Compound & Space group & Case & Method & Remark & Result & experimental value \\
\hline
Nb2IrCo3 & P63/mmc & neutral Co vacancy, 36-atom cell, from the pure elements & SevenNet-0 (machine-learned potential) & - & formation energy 1.3 eV & - \\
barium scandium oxide Ba$_3$Sc$_4$O$_9$ & R$\bar{3}$m, no. 166 & Ti substituting for Sc (TiSc) (site 2 of 2), 1 in 12 & r2SCAN+rVV10 & - & calculated widest gap near the Fermi level 3.286 eV; calculated gap between filled and empty levels 0.474 eV & - \\
perovskite YTiO$_3$ & Pnma, no. 62 & Cl substituting for O (ClO) (5-fold site), 1 in 24 & HSE06 & - & calculated widest gap near the Fermi level 0.589 eV; calculated gap between filled and empty levels 0.589 eV; net spin moment of the cell 9 μB; largest spin moment on one atom 1.280 μB & undoped YTiO3 (Pnma): band gap = 0.6 eV (single crystal, 4 K, absorption onset) \\
Ba-La-Pt compound BaLa$_2$Pt & R$\bar{3}$m, no. 166 & - & PBEsol & - & density of states within about 0.2 eV of the Fermi level 1.266 states/eV per atom; mean Fermi velocity 2.068 10⁵ m/s; shear modulus (Hill average) 7.63 GPa; Young's modulus (Hill average) 20.30 GPa; elastic constant C11 36.69 GPa; elastic constant C12 16.13 GPa & - \\
Sr4PbO6 & R-3c & - & PBEsol & - & onset of strong absorption (10 per μm) 3.014 eV; reflectance at 589 nm 16.41 %; refractive index at 589 nm 2.362; extinction coefficient at 589 nm 0.008; refractive index at 193 nm 2.166; extinction coefficient at 193 nm 1.074 & - \\
Al3B2P5 & Imm2 & - & MACE-MPA-0 (machine-learned potential) & - & bulk modulus 90 GPa & - \\
Zn$_4$In$_2$AsPN$_8$ & Pm, no. 6 & - & PET-MAD-S 1.6 (machine-learned potential) & - & transverse speed of sound in a polycrystal 3.627 km/s; elastic Debye temperature 527.2 K & - \\
gold antimonide Au$_2$Sb & P6$_3$/mmc, no. 194 & Sn substituting for Sb (SnSb), 1 in 8 & r2SCAN & - & lattice constant a 4.137 Å; lattice constant c 8.837 Å; mean distance from the doped site to its 6 nearest neighbours 2.827 Å; change in volume per atom -0.476 % & - \\
Ga$_5$AlP$_4$As$_2$ & Pm, no. 6 & N substituting for P (NP) (site 1 of 4), 1 in 8 & LDA & doubtful: it includes the strain energy of another functional's geometry & substitution energy 0.7 eV & - \\
zirconium oxide Zr$_2$O & P4$_2$/mnm, no. 136 & (001) facet, 6.5 Å film & SevenNet-0 (machine-learned potential) & - & surface energy 1.4 J/m² & - \\
Y$_6$Se$_2$S$_3$ & P$\bar{1}$, no. 2 & - & LDA & - & density of states within about 0.4 eV of the Fermi level 0.601 states/eV per atom & - \\
InSiS$_3$ & C2/m, no. 12 & - & PET-OMat-S+D3(BJ) (machine-learned potential) & without LO-TO splitting & highest zone-center phonon 578 cm⁻¹ & - \\
BaCuSO & Pmmm, no. 47 & - & HSE12s & - & volume 20 Å³ per atom & - \\
SrNiH6 & R-3m & - & PBEsol & - & bulk modulus 41 GPa & - \\
alpha-uranyl oxide(10$\bar{1}$0) slab & P$\bar{3}$m1, no. 164 & 19.5 Å film & HSE06 & - & ionization energy 8.3 eV & - \\
B2NAs & C2 & sheet, 1 layer & r2SCAN+D3(BJ) & - & mean distance to the nearest neighbour 1.593 Å; height between the outermost atoms 2.260 Å; lattice constant a 4.997 Å; lattice constant b 5.100 Å & - \\
ordered Cs$_{0.5}$Rb$_{1.5}$PdSe$_2$ & Cm, no. 8 & - & HSE06 & - & mean distance from Rb to its 17 nearest neighbours 3.946 Å; mean distance from Cs to its 17 nearest neighbours 3.954 Å & - \\
ditantalum silicide (Ta$_2$Si) & I4/mcm, no. 140 & Re substituting for Si (ReSi), 1 in 8 & r2SCAN & - & lattice constant a 6.213 Å; lattice constant c 5.066 Å; mean distance from the doped site to its 10 nearest neighbours 2.635 Å; change in volume per atom 1.777 % & - \\
CaCo2P2 & I4/mmm & (100) surface, 7.6 Å film & r2SCAN+rVV10 & - & magnetic moment 0.0 μB per atom & - \\
Ca-Y-Al compound Ca$_2$YAl$_9$ & R$\bar{3}$m, no. 166 & neutral Al-site vacancy (VAl) (site 1 of 3), 48-atom cell & r2SCAN & - & mean outward shift of the defect site's first shell of neighbours -0.001 Å; largest shift of a host atom 0.031 Å & - \\
CuAu-ordered CuInS2 & P-4m2 & Fe substituting for In, 1 in 8 & r2SCAN & - & lattice constant a 3.906 Å; lattice constant c 5.459 Å; mean distance from the doped site to its 4 nearest neighbours 2.309 Å; change in volume per atom -1.858 % & - \\
ordered Sn$_{0.25}$Ge$_{0.75}$O$_2$ & P2/m, no. 10 & - & HSE06 & - & calculated widest gap near the Fermi level 3.295 eV; calculated gap between filled and empty levels 3.295 eV & - \\
vanadium gallium carbide V$_2$GaC & P6$_3$/mmc, no. 194 & Se substituting for C ($\mathrm{Se_{C}}$), 1 in 8 & r2SCAN & - & density of states within about 0.4 eV of the Fermi level 0.645 states/eV per atom & - \\
Co-Ni-Cu compound CoNi$_2$Cu$_5$ & R3m, no. 160 & - & PET-OMat-S (machine-learned potential) & - & lowest optical phonon at the zone centre (negative if imaginary) 46.32 cm⁻¹ & - \\
MgY4Ga3 & P4/mmm & neutral Ga vacancy (site 2 of 3), 32-atom cell, from the pure elements & PBEsol & - & formation energy 2.6 eV & - \\
lanthanum rhodium cobalt boride LaRh$_2$CoB & P2/m, no. 10 & Fe substituting for Co (FeCo), 1 in 6 & HSE06 & doubtful: the cells may differ in a second way, such as a distortion that only some of them made, so their differences needn't come from the stated change & density of states within about 0.4 eV of the Fermi level 0.272 states/eV per atom; spin polarisation near the Fermi level -9.04 %; net spin moment of the cell 11.55 μB; largest spin moment on one atom 2.615 μB & - \\
Ti2VSn & P4/mmm & (110) surface, 11.7 Å film & HSE06 & doubtful: it includes the strain energy of another functional's geometry & surface energy 1.8 J/m² & - \\
Ru-Rh-Ni-Al compound Ru$_2$Rh$_2$NiAl$_5$ & P4mm, no. 99 & (110) facet, 8.4 Å film & r2SCAN & - & surface energy 2.2 J/m² & - \\
HgSnBi2 & Fm-3m & (110) surface, 8.1 Å film & r2SCAN+SOC & doubtful: it includes the strain energy of another functional's geometry & surface energy 0.2 J/m² & - \\
Hf2TiN & Immm & (010) surface, 8.1 Å film & r2SCAN+SOC & - & surface energy 2.0 J/m² & - \\
tantalum chromium phosphide TaCrP & P31m, no. 157 & - & PBEsol & - & density of states within about 0.4 eV of the Fermi level 0.723 states/eV per atom; spin polarisation near the Fermi level 9.68 %; largest spin moment on one atom 0.181 μB & - \\
L12 Fe$_3$Ge & - & - & MACE-MPA-0 (machine-learned potential) & - & volume 12 Å³ per atom & Fe3Ge (P63/mmc): volume = 12.21 Å³/atom (diffraction) \\